DFT results

Crystal  Symmetry  Case  measured  Theory  Remark  Result
Na₅HCl₄ (100)  I4/mmm  film thickness 7.8 Å  -  HISS  -  calculated lowest direct bandgap 5.278 eV
Rb2PBr5  I4mm  (100) surface, 11.6 Å film  -  WC  -  calculated lowest direct bandgap 2.384 eV
AgSnCl3  R-3  -  -  MGGAC  -  calculated lowest direct bandgap 3.495 eV
SnSi₃  Pmmn  -  -  HSE06  -  calculated lowest direct bandgap 0.940 eV
Ca3SnSe4  -  (110) film, about 12 Å thick ({100} on the underlying cubic axes)  -  HSE06  -  calculated lowest direct bandgap 1.776 eV
PbB₂O₃F₂  P31m  two-dimensional structure, 1L  -  HSE06  -  calculated lowest direct bandgap 5.464 eV
CdHg₄S₂Se₃ (100)  Imm2  film thickness 6.4 Å  -  HSE06  -  calculated lowest direct bandgap 1.635 eV
MgSn3O4  C2/m  -  -  HSEsol  -  calculated lowest direct bandgap 1.712 eV
NaAlSe₂ (010)  C2/c  film thickness 13.2 Å  -  SCAN  -  calculated lowest direct bandgap 3.365 eV
FrLiHgSe2  I-4m2  -  -  HSE06  -  calculated lowest direct bandgap 1.673 eV
UBi₂O₆ (112̄0)  P3̄m1  film thickness 7.8 Å  -  HISS  -  calculated lowest direct bandgap 3.424 eV
In₂SeS  Pmn2₁  -  -  r²SCAN+D4  doubtful: it relaxed to a cell whose proportions differ from the given one's by over 8%  calculated lowest direct bandgap 1.845 eV
BaCaPb (001)  P4/nmm  film thickness 8.4 Å  -  GW (G0W0 from r²SCAN)  -  calculated lowest direct bandgap 0.794 eV
copper aluminum diselenide (CuAlSe₂)  P4₂/m  (101)-oriented surface, film thickness 12.5 Å  bulk CuAlSe2 (I-42d): band gap = 2.67 eV (direct)  r2SCAN  -  calculated lowest direct bandgap 2.422 eV
PbF3  Fm-3m  (001) surface, 13.5 Å film  -  HSE06  -  calculated lowest direct bandgap 3.956 eV
germanium phosphide (GeP)  R3̄m  two-dimensional structure, N = 2 layers  bulk GeP (C2/m): band gap = 0.9 eV  HISS  -  calculated lowest direct bandgap 2.747 eV
CdSnS2  P63mc  (11-20) surface, 4.0 Å film  -  HISS  -  calculated lowest direct bandgap 2.941 eV
GaAlS3  Pnma  (010) surface, 7.1 Å film  -  HSE06  -  calculated lowest direct bandgap 3.824 eV
palladium(II) selenide (PdSe)  P4₂/mmc  (101)-oriented surface, film thickness 9.5 Å  -  HSE06  -  calculated lowest direct bandgap 1.060 eV
SnGeSSe (100)  Pmmn  film thickness 4.0 Å  -  r2SCAN  -  calculated lowest direct bandgap 1.719 eV
Li₃Ba₂TaN₄  C2/c  -  -  GW (G0W0 from PBEsol)  -  calculated lowest direct bandgap 3.387 eV
In6TeS2Se3  Cm  sheet, 1 layer  -  HISS  -  calculated lowest direct bandgap 2.592 eV; directionally averaged hole effective mass (harmonic mean) 0.296 m_e
Ag₂AlBSe₄ (100)  I4̄  film thickness 8.6 Å  -  HSE03  -  calculated lowest direct bandgap 1.822 eV
HgGeSe (010)  P2₁/m  film thickness 5.9 Å  -  LDA  -  calculated lowest direct bandgap 1.260 eV
RbY₂TlS₄ (112̄0)  P6̄m2  film thickness 4.0 Å  -  HISS  -  calculated lowest direct bandgap 4.094 eV
Cd2Zn2S3Te  R3m  (11-20) surface, 8.1 Å film  -  N12-SX  -  calculated lowest direct bandgap 2.528 eV
NaCdAs (010)  Pnma  film thickness 8.9 Å  -  HISS  -  calculated lowest direct bandgap 0.909 eV
RbLiHgF6  P312  (11-20) surface, 8.1 Å film  -  HSE06  -  calculated lowest direct bandgap 0.593 eV
RaF2  Fm-3m  -  -  HISS  -  calculated lowest direct bandgap 9.062 eV
ZrS2  R-3m  sheet, 5 layers  -  N12  -  calculated lowest direct bandgap 1.736 eV
Ca₃TaN₃ (001)  Cmcm  film thickness 10.2 Å  -  HSE06  -  calculated lowest direct bandgap 1.136 eV
CsPb₂Cl₅ (100)  Immm  film thickness 6.5 Å  -  HSEsol  -  calculated lowest direct bandgap 4.064 eV